DFT results

VNO2F6 in Cmmm, at 1 GPa by HSE06+D3 => calculated band gap 5.1 eV
C3HClS3 in P21/c by evGW0@r2SCAN => calculated band gap 4.2 eV
2H-CuAlO2 in P63/mmc, +4.5% shear strain between [1-100] and [0001] by MN12-SX => calculated band gap 3.7 eV
Zr2WAg in P4/mmm by r2SCAN meta-GGA => calculated band gap 0.0 eV
Pd4Ir4Si3Ge in I4mm by HISS => calculated band gap 0.0 eV
Ti2Br3ClI2 in Pm, sheared by +3% between the [001] and [010] axes by HSE06+D3 => calculated band gap 1.6 eV
C6H18Br2N2Pd in C2/m by rVV10 => calculated band gap 1.7 eV
Mg2AlBiO6 in R3, (0001) biaxial strain, ε∥ = +1.6%, ε⊥ = 0 by DFT (PBEsol) => calculated band gap 1.4 eV
La2Cu3AlSn4 in P-4m2 by DFT (PBEsol) => calculated band gap 0.0 eV
Ca2AlSbO6 in Fm-3m by PBE0@PBE => calculated band gap 5.3 eV
CsVCl3 in P63/mmc by N12 (remark: doubtful: the run may have ended in a false, metastable or unconverged electronic or spin state) => calculated band gap 0.0 eV
ZnInGaO4 in Imma by HSE06 hybrid DFT => calculated band gap 3.4 eV; vs expt.: ZnInGaO4 (R-3m): band gap 3.27 eV (powder, optical gap)
C6FCl2N3O6 in C2, under an applied pressure of 1.5 GPa by rVV10 => calculated band gap 2.2 eV
Fe2PdPtTe8 in C2/m by PBEsol+DMFT => calculated band gap 0.0 eV
Ni6ZnIn in P-6m2, ferromagnetic order by DFT (PBEsol) => calculated band gap 0.0 eV
C4H6N6O3 in C2/c, +1.2% (001) biaxial strain by HSE06+D3 => calculated band gap 3.5 eV
CoAl2TeO8 in Cmmm by HSEsol => calculated band gap 1.7 eV
Zr3C in P6322 by MS1 => calculated band gap 0.0 eV
Ta3Ag2 in I4/mmm by HSE06 hybrid DFT => calculated band gap 0.0 eV
ScSb3Se4TeS in Pm, under an applied pressure of 3 GPa by r2SCAN+D3(BJ) => calculated band gap 0.2 eV
Ca2NiN2 in C2/m, ε = +1% along [010], all other strain components zero by vdW-DF3-opt1 => calculated band gap 0.0 eV
Sr4Zr3O10 in I4/mmm by TASK => calculated band gap 4.5 eV
Pb2CdZnSe4 in Pmmm by WC => calculated band gap 0.0 eV
Ag3Pd3Sn2 in R3m, +6.75% shear strain between [0001] and [1-100] by WC => calculated band gap 0.0 eV